We ran revTPSS on Hf2VIn in P4/mmm, no. 123 and found that its E_f is -0.11 eV atom⁻¹.
When BaSrCuP2 in Cmc21, no. 36 (+1% biaxial strain in the (001) plane) is calculated with r2SCAN meta-GGA, the V/N is 27.4 Å³ per atom.
We ran PET-OMat-S (machine-learned potential) on Cr6FeCoB4 in Amm2 (+0.8% biaxial strain in the (001) plane) and found that its total energy per atom referenced to zero strain is 1.877 meV per atom and its avg. in-plane stress (+ = tension) is 3.965 GPa.
We ran vdW-DF3-opt2 on SiCl4 in I-43m, no. 217 and found that its calculated minimum direct band gap is 5.571 eV.
We ran DFT (PBEsol) on K2Ga2As3 in P21/c, no. 14 (+2.25% uniaxial strain along [100]) and found that its hole effective mass mh* harmonically averaged over directions is 0.356 mₑ, its total energy per atom referenced to zero strain is 2.536 meV per atom and its uniaxial tensile stress (negative in compression) is 1.402 GPa.
We ran DFT-LDA on HfZrIr2Co2In2 in P-4m2, no. 115 and found that its magnetic moment per atom is 0.22 μB per atom.
When LaZnHfAs3 in P21/m, no. 11 is calculated with r2SCAN meta-GGA, the shortest center-to-vertex distance in the La coordination polyhedron is 3.018 Å and the distance from La to its farthest first-shell neighbor is 3.193 Å.
When Y2AgCd in P4/mmm, no. 123 (+1.2% biaxial strain in the (001) plane) is calculated with BLYP, the density of states within about 0.2 eV of the Fermi energy is 1.031 states/eV per atom, the ⟨vF⟩ is 2.669 10⁵ m/s and the avg. in-plane stress (+ = tension) is 0.848 GPa.
We ran PBEsol+D3(BJ) on KGdSSe in R3m, no. 160 and found that its calculated band-gap energy is 1.55 eV.
When Ru4PtNi in Cm, no. 8 (Cm order with 50% unlike pairs) is calculated with HSE06 hybrid DFT, the density of states within about 0.4 eV of the Fermi energy is 0.817 states/eV per atom.
We ran r2SCAN meta-GGA on RhNiCu2Al4 in Amm2, no. 38 and found that its calculated band-gap energy is 0.00 eV.
We ran DFT (PBEsol) on Mn4FeNi3 in Pmmm, no. 47 and found that its V/N is 11.5 Å³ per atom.
When C20H16Br2 in P-1, no. 2 (+0.75% biaxial strain in the (001) plane) is calculated with HISS, the calculated minimum direct band gap is 4.705 eV.
When MgZnS2 in Pm is calculated with HSE06 hybrid DFT, the configurational energy (Cm ordering taken as zero) is 2.335 meV per atom.
We ran BEEF-vdW on CrTa2Se4 in C2/m, no. 12 (on the lattice of HfTa2Se4) and found that its magnetic moment per atom is 0.54 μB per atom.
When eta-AuSn4 in Ccce (started as Aea2) is calculated with LAK, the calculated band-gap energy is 0.00 eV.
We ran DD-r2SCANH on KNbN2 in Fd-3m and found that its calculated minimum direct band gap is 2.782 eV.
We ran HSE06 hybrid DFT on LaAu4Zn3 in P4/mmm, no. 123 and found that its calculated band-gap energy is 0.00 eV.
Experimentally, SrAl2O4 (P21) has an optical gap of 6.5 eV (onset of fundamental absorption in VUV spectra). When SrAl2O4 in P21 is calculated with HSE06 hybrid DFT, the calculated band-gap energy is 5.96 eV.
We ran HSE06 hybrid DFT on HfMoSi2C4 in P3m1 (on the lattice of TiMoSi2C4) and found that its calculated band-gap energy is 0.00 eV.
When LaCdPSe in R-3m is calculated with r2SCAN meta-GGA (remark: doubtful: two programs disagree under PBEsol), the density ρ is 5.343 g/cm3, the avg. NN distance rNN is 2.774 Å, the a is 4.423 Å, the c lattice constant is 39.76 Å and the mean bond length between the Se site and its 4 nearest neighbours is 3.172 Å.
When CoPt2Pd5 in I4/mmm, no. 139 (no spin) is calculated with r2SCAN meta-GGA, the density of states within about 0.4 eV of the Fermi energy is 1.785 states/eV per atom.
When Ba2GeSe2S2 in P21/m (on the lattice of Ba2SiSe2S2) is calculated with GW (G₀W₀@HSE06), the calculated band-gap energy is 3.40 eV.
When AgCdPS4 in I-4, no. 82 is calculated with DFT (PBEsol), the hole effective mass mh* harmonically averaged over directions is 0.738 mₑ.
When 1T-HfTe2 in P-3m1 (+0.8% uniaxial strain along [11-20]) is calculated with HSE06+D3(BJ), the calculated band-gap energy is 0.00 eV.
We ran r2SCAN meta-GGA on Sc6Zr3SO2 in C2/m, no. 12 (+2.25% shear strain between [001] and [010]) and found that its density of states within about 0.4 eV of the Fermi energy is 0.862 states/eV per atom, its total energy per atom referenced to zero strain is 1.403 meV per atom and its shear stress σs is 1.050 GPa.
When Ta5Mn4Ir in P4/mmm, no. 123 is calculated with HSE06 hybrid DFT, the density of states within about 0.2 eV of the Fermi energy is 0.401 states/eV per atom.
When GeSeS in P2/m, no. 10 (on the lattice of PbSeS) is calculated with DFT (PBEsol) (remark: doubtful: the gap is so narrow that the bands may be inverted), the me* is 0.11 mₑ.
As measured, unstrained Ba3Ge4 (Cmmm) has a volume of 31.12 Å³/atom (diffraction). When Ba3Ge4 in Cmmm (-1.5% biaxial strain in the (001) plane) is calculated with DFT (PBEsol), the V/N is 29.8 Å³ per atom.
We ran DFT (PBEsol) on Ag5RhPt2 in P3m1, no. 156 and found that its density of states within about 0.2 eV of the Fermi energy is 0.721 states/eV per atom and its spin polarization near EF is -5.75 %.
We ran DFT-LDA on Zn2SSe in Cm (+1% uniaxial strain along [100]) and found that its hole effective mass mh* harmonically averaged over directions is 0.349 mₑ.
We ran r2SCAN meta-GGA on Cd2SnZn2Te5 in P1, no. 1 (Cm order with 37% unlike pairs) (remark: doubtful) and found that its calculated band-gap energy is 1.28 eV.